Computed values

Measurements on OsSb2 (Pnnm) find a volume of 21.24 Å³/atom (298 K, diffraction). Calculations on OsSb2 (osmium diantimonide) (Pnnm, no. 58) with PBE yield a V/N of 22.1 Å³/atom. With HSE06, we obtain for C4 Na3 Pt2 Rb1 (P-3m1, no. 164) a calculated electronic band gap of 0.81 eV. With r²SCAN, we obtain for Ba2LuSbO6 (Fm-3m) a mass density of 7.57 g/cm3, a formation energy with respect to competing phases of -120 meV atom⁻¹ and a cohesive energy Ec of 5.75 eV per atom. With r2SCAN+U, we obtain for Mn1 Nd2 O6 Pd1 (P21/c, no. 14) a V/N of 12.3 Å³/atom. Calculations on Br2 Pt6 S5 (Imm2, no. 44) with HSE06+D3 yield a V/N of 19.6 Å³/atom. With PBE, we obtain for H6 K2 Ni1 O6 (R-3, no. 148) a calculated electronic band gap of 1.43 eV. Calculations on Ca1 Ga4 Mn6 Sn2 (Amm2, no. 38) with r²SCAN yield a formation enthalpy of -0.22 eV per atom. With r2SCAN+U, we obtain for Br1 Cr1 Cs1 O3 (C2/m, no. 12) a formation enthalpy of -1.70 eV per atom. In the lab, NaZnF3 (Pnma) shows a formation enthalpy of -1341 kJ/mol (powder, 298 K, quantitative DTA of the reaction NaF + ZnF2). Calculations on NaZnF3 (sodium zinc fluoride) (R3, no. 146) with r²SCAN yield a formation enthalpy of -2.75 eV per atom. Calculations on Co1 Lu1 Si2 (Cmcm, no. 63) with r²SCAN yield a magnetic moment of 0.00 μB/atom. With r²SCAN, we obtain for Co2 Fe1 Mn1 (Fm-3m, no. 225) a maximum local magnetic moment of 3.15 μB, a saturation magnetisation μ_0M_s of 2.31 T, an absolute value of the spin polarization at EF of 21 % and a magnetic energy difference ΔE = E_other − EFM (lowest-energy other order) of 259.9 meV per magnetic atom. Calculations on Co1 Fe3 P2 Zr1 (Pmn21, no. 31) with r²SCAN yield a maximum local magnetic moment of 2.52 μB, a saturation magnetisation μ_0M_s of 1.10 T, an absolute value of the spin polarization at EF of 43 % and a magnetic energy difference ΔE = E_other − EFM (lowest-energy other order) of 51 meV per magnetic atom. With HSE06, we obtain for Cu2SO4 (copper(I) sulfate) (Fddd, no. 70) a calculated electronic band gap of 3.00 eV. Calculations on Ge1 Sc1 Te1 (P4/nmm, no. 129) with r²SCAN yield a bulk modulus B0 of 65 GPa. When Lu2V2O7 (Fd-3m) is measured, the Curie temperature is 73 K (pyrochlore). With r2SCAN+U fit to orders, Monte Carlo, we obtain for pyrochlore Lu2V2O7 (Fd-3m, no. 227) (transition: Curie) a Curie point from a fit to magnetic orderings of 60 K. Calculations on Ca2 In1 S4 Sc1 (Cmmm, no. 65) with r2SCAN+rVV10 yield a formation enthalpy of -1.96 eV per atom.